manganese iron cobalt germanide MnFe5CoGe in P2/m, #10, (100) plane strained biaxially by +3%, remaining dimensions unchanged by SevenNet-0 (machine-learned potential) -> strain energy E_s 23.67 meV/atom, average of the two in-plane principal stresses (tension taken as positive) 10.09 GPa
intermetallic V5Ga4 in I4/mmm, #139 by GGA-PBEsol -> V/N 14 Å3/atom
intermetallic TaRuCo2 in P4/mmm, #123 by LDA -> density of states within about 0.2 eV of the Fermi energy 0.987 states/eV per atom, ⟨v_F⟩ 3.350 10⁵ m/s
Mn6GaGe in P4/mmm by rVV10 (remark: not the ground state) -> elastic modulus C13 161.4 GPa, elastic modulus C33 186.2 GPa, elastic modulus C44 130.9 GPa, max. atomic spin moment m_s 1.740 μB, magnetocrystalline anisotropy K per atom (K > 0 for an easy axis) 0.167 meV/atom, magnetocrystalline anisotropy constant K (K > 0 for an easy axis) 2.190 MJ/m³
palladium nickel boride PdNi2B in Cmcm, #63, biaxially strained by -1% in the (001) plane by GGA-PBEsol -> density of states within about 0.2 eV of the Fermi energy 0.617 states/eV per atom, strain energy E_s 1.372 meV/atom, average of the two in-plane principal stresses (tension taken as positive) -2.329 GPa
indium(III) chloride, sheet by HSEsol -> calculated E_g^dir 5.325 eV
titanium niobium carbide Ti3Nb2C4 in C2/m, #12, biaxially strained by -1.2% in the (010) plane by r²SCAN -> largest Nb–ligand distance in the first coordination shell 2.210 Å, out-of-plane strain normal to (010) 0.614 %
Mg3Cd3S4Se2 in P3m1, #156 by PBEsol+D3 -> calculated energy gap 1.4 eV
intermetallic NiAu in R-3m, #166 by MS-B86bl -> density of states within about 0.2 eV of the Fermi energy 0.779 states/eV per atom, ⟨v_F⟩ 3.932 10⁵ m/s, spin polarization P close to the Fermi level -62.07 %, max. atomic spin moment m_s 0.864 μB
intermetallic Co3Ni5 in P4/mmm, #123 by GGA-PBEsol (remark: without LO-TO splitting) -> highest-frequency Γ mode without LO–TO splitting 293 cm^-1
diniobium nitride in I4_1/amd, #141 by PET-OMat-S (machine-learned potential) -> V/N 14 Å3/atom
CO2 in Pbcn, at 1 GPa by LDA -> V/N 11 Å3/atom [experiment: CO2 (Pa-3) at ambient pressure: volume = 14.82 Å³/atom (150 K, diffraction)]
niobium disulphide in R-3m, #166 by LDA -> V/N 18 Å3/atom
intermetallic MgPt2 in Fd-3m, #227 by HSE12s -> calculated energy gap 0.0 eV
HfZrSiP in P-6m2 by HISS -> V/N 19 Å3/atom
LaAgOSe in P4/nmm, #129 by r²SCAN -> V/N 20 Å3/atom
Rb4MoS4 in P-43m by WC (remark: doubtful: the gap is so narrow that the bands may be inverted) -> electron effective mass m* 0.96 mₑ
Sr4ZnCdSi4O2S12 in P-4, #81, +3% uniaxial deformation along [100] by r²SCAN+D3(BJ)-ATM -> m_h* (harmonic average over directions) 1.372 mₑ, strain energy E_s 4.172 meV/atom, uniaxial stress σ (positive in tension) 1.982 GPa
C5FeO5 in C2/c, #15, biaxially strained by -1% in the (001) plane by HSE06+D3 -> largest Fe–ligand distance in the first coordination shell 1.797 Å, out-of-plane strain normal to (001) 1.032 %
Sb2AsS2 in C2/m, #12, biaxially strained by +0.75% in the (001) plane by HSE06+D3 -> cell length a 10.88 Å, b-axis length 3.962 Å, length of lattice vector c 12.43 Å, density 5.230 g/cm³, mean nearest-neighbor separation 2.450 Å, shortest S nearest-neighbour distance 2.425 Å [experiment: unstrained Sb2AsS2 (paakkonenite, C2/m): density = 5.21 g/cm³]
iron aluminum germanide FeAlGe in Pnma, #62 by TPSS (remark: doubtful: it includes the strain energy of another functional's geometry) -> energy relative to the P4/nmm phase 54.16 meV/atom
PtP in R-3m, -1.5% biaxial strain in the (0001) plane by r²SCAN -> V/N 16 Å3/atom
barium calcium sulfide BaCa3S4 in Cmmm, #65, in the unit cell of SrCa3S4 by HSE -> mean nearest-neighbor separation 2.842 Å, mean bond length between the Ba site and its 6 nearest neighbours 3.006 Å
HgAg4 in Immm by HSE -> calculated energy gap 0.0 eV